Computed values

compound, symmetry, system, theory, remark, result, measured
MnP-type PtSi (001), -, film 5.9 angstroms in thickness, PET-OMat-S (machine-learned potential), -, surface energy σ 1.24 J m⁻², -
GaIn3P4, P1, "Ti(In) center (site 3 of 3), 1 out of 12", DFT (PBEsol), -, ΔE_sub 0.01 eV, -
Ge7Si5, P3m1, -, GFN1-xTB (tight binding), -, bulk modulus B 75 GPa, -
Co3Ti3Ge2Si, P-6, -, DFT (PBEsol), -, volume 13.0 Å^3/atom, -
Sn2TiS6, C2/m, -, PET-MAD-S 1.6+D3(BJ) (machine-learned potential), -, shear modulus (VRH average) 23.53 GPa; Young's modulus E in the Hill approximation 58.46 GPa; VRH Poisson's ratio 0.242, -
C15 Ni2Sc, -, -, DFT (PBEsol), -, a-axis lattice constant 6.813 Å, a = 6.906 Å (diffraction)
vacancy-ordered double perovskite SnRb2Br6, -, -, HSE03, -, theoretical max. energy gap near EF 2.221 eV; theoretical gap between the highest occupied and lowest unoccupied levels 2.140 eV, -
Al2Ru, I4/mmm, -, DFT (PBE), -, volume 14.1 Å^3/atom, -
Ga4P3As, Amm2, -, DFT (PBE), -, theoretical E_gap 1.39 eV, "GaP0.75As0.25 (alloy, F-43m): band gap 2.12 eV (300 K, indirect, single-crystal epitaxial film, optical measurement)"
Zn2SSe, R3m, -, DFT-LDA, doubtful: it includes the strain energy of another functional's geometry, formation enthalpy -0.80 eV/atom, -
TiGe2O6, C2, -, SevenNet-l3i5+D3(BJ) (machine-learned potential), -, formation enthalpy -2.08 eV/atom, -
GeC3, P-4m2, -, DFT (PBEsol), doubtful: the cell and its end members may not have kept one structure, ΔH_mix from the Fd-3m end members C and Ge 835.8 meV per atom, -